With MACE-MPA-0 (machine-learned potential), we obtain for akimotoite (MgSiO3) in R-3 (+3% biaxial strain in the (0001) plane, other dimensions held) (remark: without LO-TO splitting) a maximum zone-center phonon frequency (no LO-TO splitting) of 712 cm⁻¹. When unstrained MgSiO3 (R-3) is measured, the highest zone-centre phonon is 802 cm⁻¹ (powder, 293 K, Raman spectroscopy).

Calculations on LaYO3 in P3m1 with DFT-r2SCAN yield a ρ of 6.112 g/cm^3, a mean distance to the closest neighbouring atom of 2.329 angstrom, a lattice parameter along the a axis of 3.801 angstrom, a c-axis lattice parameter of 5.990 angstrom and an average nearest-neighbor distance at the 4-coordinate Y site of 2.237 angstrom.

With PBE+D3(BJ), we obtain for monoclinic SnGeSi6O16 in C2 (biaxially strained by -1% in the (010) plane) a CBM effective mass of 0.75 m_e.

With DFT-PBEsol, we obtain for hexagonal Li2HfMoO4 in P-6m2 an average volume per atom of 9.6 A^3/atom.

Calculations on tetragonal ZrNi4As2 in P4_2/mnm (biaxially strained by -2% in the (001) plane) with PET-MAD-S 1.6 (machine-learned potential) yield a strain-induced change in total energy of 7.029 meV atom⁻¹ and an average in-plane stress (tensile positive) of -4.408 GPa.

Calculations on orthorhombic RbNiSnO4 in Pnma with DFT-r2SCAN yield a largest atomic spin magnetic moment of 1.900 Bohr magnetons.

With DFT-PBE, we obtain for orthorhombic TiTaNb2Ru4 in Amm2 (at 2 gigapascals) a DOS within ~0.2 eV of EF of 0.943 states/eV per atom.

Calculations on Si2CGe in Cm (+2% biaxial strain in the (010) plane) with DFT-PBEsol yield a strain-induced change in total energy of 7.399 meV atom⁻¹ and an average in-plane stress (tensile positive) of 4.189 GPa.